Calculated properties

When Pt₃Nb [No. 139] ((001)-plane biaxial strain: +1.2%) is calculated with DFT-PBEsol, the atomic volume is 15.5 Å^3/atom. Measurements on unstrained Pt3Nb (P21/m) find a volume of 15.35 Å³/atom (diffraction).

When SnCo₂Hf [No. 131] is calculated with PET-OMat-S (machine-learned potential), the E_f is -0.25 eV per atom.